Simulation summary

Compound & Symmetry & Case & measured & Method & Remark & Result \\
\hline
BeZnHg2Te4 & I-42m, No. 121 & - & - & r2SCAN+rVV10 & - & ρ 6.91 g/cm³; decomposition energy ΔE_d (compound minus competing phases) 27 meV/atom; cohesive energy of the solid 2.42 eV atom⁻¹ \\
Zr2CeN4 & C2/m, No. 12 & neutral vacancy on the nitrogen sublattice (V_N) & - & r2SCAN meta-GGA & - & total magnetic moment change ΔM upon vacancy formation 0.00 μB \\
Sn2InCuPt2Ti3 & Imm2, No. 44 & (001) surface plane & - & r2SCAN meta-GGA & may be polar & surface energy γ 1.89 J m⁻² \\
LaOI & R-3m, No. 166 & - & LaOI (P4/nmm): band gap 4.82 eV (powder, diffuse reflectance) & HSE06 hybrid DFT & - & calculated minimum vertical gap between the valence and conduction bands 3.71 eV \\